First-principles data

| formula | symmetry | system | theory | remark | result | measured |
|---|---|---|---|---|---|---|
| SnCoNb | F4̄3m | - | HSE06 | - | heat of formation -0.22 eV atom⁻¹ | - |
| HgCd₄S₂Se₃ | R3m | - | r²SCAN | without LO-TO splitting | top zone-centre optical mode 285 cm-1 | - |
| L12 Cu3Ag | Pm-3m | - | LDA | - | lowest Γ-point phonon frequency excluding acoustic modes (imaginary reported as negative) 145.1 cm-1 | - |
| NiPtB₂ | Pmn2₁ | - | vdW-DF3-opt1 | - | density of electronic states g(E) within roughly 0.2 eV on either side of the Fermi level 0.368 states/eV per atom | - |
| BaZnOS | P3m1 | - | HSE06 | - | volume per atom 21.5 Å³/atom | BaZnOS (Cmcm): volume 19.47 Å³/atom (240 K, diffraction) |
| AsPO2F6 | P-1 | at 8 GPa | PET-OMAD-S+D3(BJ) (machine-learned potential) | - | lowest Γ-point phonon frequency excluding acoustic modes (imaginary reported as negative) 66.23 cm-1 | - |
| Ta3Ge2Si4 | C222 | - | r²SCAN | - | volume per atom 14.9 Å³/atom | - |
| ScNaFr₂Br₂Cl₄ | I4/mmm | - | PBE0 | - | computed band gap 5.80 eV | - |